{"compound": "tetragonal MoBaO4(0 0 1) slab", "method": "r²SCAN", "surface energy [J/m2]": 0.43}
{"compound": "tetragonal SnPdBaS4", "space_group": "I4/mcm", "method": "an optimally tuned hybrid with spin-orbit coupling", "calculated VBM–CBM gap [eV]": 3.23}
{"compound": "monoclinic Sn7PdSr16O32(1 1 0) slab", "space_group": "P2/m", "method": "r²SCAN", "remark": "may be polar", "surface energy [J/m2]": 1.28}
{"compound": "orthorhombic ThAgRbTeS2", "space_group": "Cmcm", "system": "non-spin-polarized", "method": "r²SCAN+rVV10", "mean atomic volume [A^3/atom]": 31.1}
{"compound": "Al4Sb3As", "space_group": "P-43m", "method": "r²SCAN+rVV10", "mean atomic volume [A^3/atom]": 27.5}
{"compound": "tetragonal TaGe", "space_group": "P4/nmm", "method": "r²SCAN", "D_calc [g/cm³]": 12.58, "energy above the convex hull of competing phases [meV per atom]": 164, "crystal binding energy relative to isolated atoms [eV atom⁻¹]": 6.09, "electronic density of states at the Fermi level N(E_F) [per eV per atom]": 0.48}
{"compound": "rhombohedral FeCa3LiO6", "space_group": "R-3c", "method": "HSE", "calculated VBM–CBM gap [eV]": 2.84}
{"compound": "orthorhombic Al5Co2Li4", "space_group": "Cmcm", "method": "r²SCAN", "D_calc [g/cm³]": 3.14, "energy above the convex hull of competing phases [meV per atom]": 65, "crystal binding energy relative to isolated atoms [eV atom⁻¹]": 3.32, "electronic density of states at the Fermi level N(E_F) [per eV per atom]": 0.42}
{"compound": "tetragonal Zn5Te4Se", "space_group": "I-4", "method": "HSEsol", "calculated VBM–CBM gap [eV]": 2.19}
{"compound": "hexagonal Mn6ZrGe6", "space_group": "P6/mmm", "method": "r²SCAN", "E_form [eV atom⁻¹]": -0.28}
{"compound": "tetragonal Ga2Hg5Se8", "space_group": "P-4", "method": "HSE", "calculated E_g (direct) [eV]": 1.01, "calculated electronic band gap E_g with SOC included [eV]": 0.89, "D_calc [g/cm³]": 7.03, "energy above the convex hull of competing phases [meV per atom]": 22, "observed": "Ga2Hg5Se8 (cubic): density = 7.3806 g/cm³ (X-ray density)"}
{"compound": "monoclinic Al2Mo2O12As", "space_group": "C2/c", "method": "PBE0", "remark": "the magnetic order is undecided", "net spin moment [μB per atom]": 0.06}
{"compound": "orthorhombic ZnRh2Ca2", "space_group": "Immm", "method": "r²SCAN", "D_calc [g/cm³]": 5.83, "energy above the convex hull of competing phases [meV per atom]": -13, "crystal binding energy relative to isolated atoms [eV atom⁻¹]": 3.79, "electronic density of states at the Fermi level N(E_F) [per eV per atom]": 0.45}
{"compound": "rhombohedral RuCd2Cl6", "space_group": "R-3", "system": "H in an interstitial position (H_i)", "method": "r²SCAN+rVV10, against HSE06's band edges", "energy separation between the deepest defect level and the nearest band edge [eV]": 1.38, "depth of the donor charge transition level from the CBM [eV]": 2.24, "acceptor ionization energy [eV]": 1.75, "defect formation energy of interstitial hydrogen in the +1 charge state for E_F at the top of the valence band [eV]": 1.06}
{"compound": "monoclinic Ti2MnO6", "space_group": "C2/m", "method": "r²SCAN+U", "mean atomic volume [A^3/atom]": 11.1}
{"compound": "cubic Be4CuIr", "space_group": "F-43m", "method": "r²SCAN", "D_calc [g/cm³]": 8.75, "energy above the convex hull of competing phases [meV per atom]": 60, "crystal binding energy relative to isolated atoms [eV atom⁻¹]": 4.70, "electronic density of states at the Fermi level N(E_F) [per eV per atom]": 0.49}
{"compound": "monoclinic GeMoO5", "space_group": "C2/c", "method": "r²SCAN+U", "calculated VBM–CBM gap [eV]": 2.30}
{"compound": "monoclinic Fe4Mn6Ge5Si", "space_group": "Cm", "method": "r²SCAN", "mean atomic volume [A^3/atom]": 13.8}
{"compound": "monoclinic KSr2Y2Ge2O12As", "space_group": "P21/m", "method": "HSE", "calculated E_g (direct) [eV]": 4.76, "calculated electronic band gap E_g with SOC included [eV]": 4.76, "D_calc [g/cm³]": 4.19, "energy above the convex hull of competing phases [meV per atom]": 120}
{"compound": "rhombohedral Mn15TlS15Cl", "space_group": "R3m", "method": "HSE", "net spin moment [μB per atom]": 0.16}
{"compound": "tetragonal GaCuAgBS4", "space_group": "I-4", "method": "HSE", "calculated VBM–CBM gap [eV]": 2.87}
{"compound": "PbS", "space_group": "P4/mnc", "method": "r²SCAN+rVV10", "D_calc [g/cm³]": 7.54, "energy above the convex hull of competing phases [meV per atom]": 70, "crystal binding energy relative to isolated atoms [eV atom⁻¹]": 3.69, "observed": "PbS (Fm-3m): cohesive energy = 574.2 kJ/mol (standard enthalpy of atomisation at 298 K); PbS (galena, Fm-3m): density = 7.57 g/cm³ (X-ray cell)"}
{"compound": "rhombohedral SnMgTlRbO4", "space_group": "R3c", "method": "a hybrid's calculation of manganese's light (HSE06 ΔSCF on r²SCAN+U's structure, scaled to measurement)", "Mn²⁺ photoluminescence (PL) energy [eV]": 2.19}
{"compound": "Pt3PbSn5", "space_group": "P4/nmm", "system": "interstitial H", "method": "r²SCAN", "effective volume of one added hydrogen atom [Å3]": 15.3, "net spin moment change of the simulation cell after inserting one hydrogen atom [μ_B]": 0.00}
{"compound": "monoclinic Ti9Zn2CdHgN8", "space_group": "P2/m", "method": "r²SCAN", "D_calc [g/cm³]": 6.81, "energy above the convex hull of competing phases [meV per atom]": 17, "crystal binding energy relative to isolated atoms [eV atom⁻¹]": 5.56, "electronic density of states at the Fermi level N(E_F) [per eV per atom]": 0.45}
{"compound": "monoclinic Ni3Ca2O8", "space_group": "C2/m", "method": "r²SCAN+U", "D_calc [g/cm³]": 4.44, "energy above the convex hull of competing phases [meV per atom]": 29}
{"compound": "YbIrGaGe", "space_group": "Pnma", "method": "r²SCAN", "E_form [eV atom⁻¹]": -0.74}
{"compound": "trigonal Al4Be15O21", "space_group": "P31m", "method": "r²SCAN", "mean atomic volume [A^3/atom]": 7.4}
{"compound": "NaCu4Zn5Sn2", "space_group": "P4/mbm", "system": "(212) surface", "method": "r²SCAN", "surface energy [J/m2]": 0.81}
{"compound": "monoclinic TiSi5O12", "space_group": "C2", "system": "H in an interstitial position (H_i)", "method": "derived from HSE06, and from the study of a defect (r²SCAN, against HSE06's band edges)", "formation energy of H⁺ with the Fermi level at the H donor level [eV]": 2.24}
{"compound": "WC-type ZrSe", "method": "r²SCAN", "E_form [eV atom⁻¹]": -1.55}
{"compound": "kesterite Cu2ZnSiS4", "space_group": "I-4", "method": "r²SCAN", "E_form [eV atom⁻¹]": -0.69}